Computed values

According to GFN1-xTB (tight binding), Al₃P₂As [Cm, monoclinic] has a volume of 21.4 Å³/atom.
At the r2SCAN+D4 level, ordered Al₀.₂₅In₀.₇₅Se [P1, triclinic] shows a volume of 27.0 Å³/atom.
When YCl3 (C2/m) is measured, the volume is 31.05 Å³/atom (diffraction). At the PBE+D3(BJ) level, YCl₃ [C2/m, monoclinic] shows a volume of 30.0 Å³/atom.
According to PBEsol, BiPbP₁₂ [P1̄, triclinic] has a volume of 18.5 Å³/atom.
According to PBEsol, MnCoNi [P3m1, trigonal] has a volume of 10.2 Å³/atom.
At the LDA level, ordered Cd₀.₇₅Zn₀.₂₅S [P4̄3m, cubic] shows a volume of 22.3 Å³/atom.
According to PET-OMat-S (machine-learned potential), Ga5P2As2Sb [I-4m2] has a volume of 23.7 Å³/atom.
According to PBEsol, gamma-MoC [P6̄m2, hexagonal] has a volume of 10.1 Å³/atom.
According to PBE, zinc-blende AlP [F-43m] has a volume of 20.9 Å³/atom.
At the PET-OMAD-S (machine-learned potential) level, ordered In₀.₅Al₀.₅Sb [I4̄2d, tetragonal] shows a volume of 31.7 Å³/atom.
At the LDA level, Si2SnGe [P-4m2] shows a volume of 23.5 Å³/atom.
According to PBEsol, SnPbS2 [P4/mmm] has a volume of 24.6 Å³/atom.